As4 Ba3 Cu2 Mg2 in No. 164
functional: DFT-PBEsol
volume: 25.1 Å3/atom

Se5 V2 in No. 11
functional: HSE06+D3(BJ)
largest on-site spin moment: 1.650 Bohr magnetons

hexagonal CdS, +1% biaxial strain in the (10-10) plane
functional: DFT-PBEsol
volume: 25.0 Å3/atom
experimental value: unstrained CdS (P63mc): volume = 25.12 Å³/atom (diffraction)

ordered Ga$_{0.5}$Al$_{0.5}$Te$_{0.125}$Se$_{0.875}$ in No. 156, +1.5% biaxial strain in the (0001) plane
functional: r2SCAN+D3(BJ)
effective mass of electrons: 0.56 m₀

D019 MoCo$_3$, +1% biaxial strain in the (0001) plane
functional: DFT-HSE06
remark: doubtful
computed E$_g$: 0.00 eV

Cr3 Ga1 Rh1 V3 in No. 146
functional: DFT-r2SCAN
average nearest-neighbor distance: 2.386 Å
unit-cell edge length a: 6.599 Å
cell parameter along the c axis: 8.060 Å
mean Cr-site bond distance (CN = 14): 2.706 Å

Ba1 F6 Os1 in No. 166
functional: rMS-RPBEl
net magnetization: 0.25 μB per atom

Co1 Nb4 Ni3 Si4 in No. 6
functional: DFT-PBEsol
E$_f$: -0.80 eV atom⁻¹

As1 In1 Rb1 in No. 12
functional: DFT-PBEsol
lowest zone-center optical phonon frequency (negative if imaginary): 58.43 1/cm

P in No. 10
functional: vdW-DF
G$_H$: 14.94 GPa
Hill Young's modulus E$_H$: 37.30 GPa
Poisson's ratio from the Hill-averaged bulk and shear moduli: 0.248
experimental value: P (white, I-43m): shear modulus = 1.77 GPa, Young's modulus = 4.61 GPa, Poisson's ratio = 0.335

NdAuIn3 in I4mm, on the lattice of NdCuIn3
functional: PBEsol+U
mean density of states in a window of roughly ±0.2 eV centred on E$_F$: 0.300 states/eV per atom
spin polarization near the Fermi level: 2.53 %
largest on-site spin moment: 3.080 Bohr magnetons

ordered PbS$_{0.625}$Se$_{0.125}$Te$_{0.25}$ in No. 10
functional: DFT-r2SCAN
remark: doubtful
effective mass of electrons: 0.17 m₀

Ga5 N3 O3 in No. 25, on the lattice of Al5N3O3
functional: DFT-PBEsol
remark: doubtful
direction-averaged hole mass m$_h$ (harmonic mean): 1.944 m₀

MgTiP2O8 in C2/m
functional: DFT-r2SCAN
mean Mg-site bond distance (CN = 6): 2.135 Å

Mn1 Re1 Ta4 V1 W1 in No. 25
functional: DFT-HSE06
computed E$_g$: 0.00 eV

Bi-IV in Cmce, -3% uniaxial strain along [010], other dimensions held
functional: HSEsol
mean density of states in a window of roughly ±0.2 eV centred on E$_F$: 0.475 states/eV per atom
uniaxial stress (+ tensile, − compressive): -2.812 GPa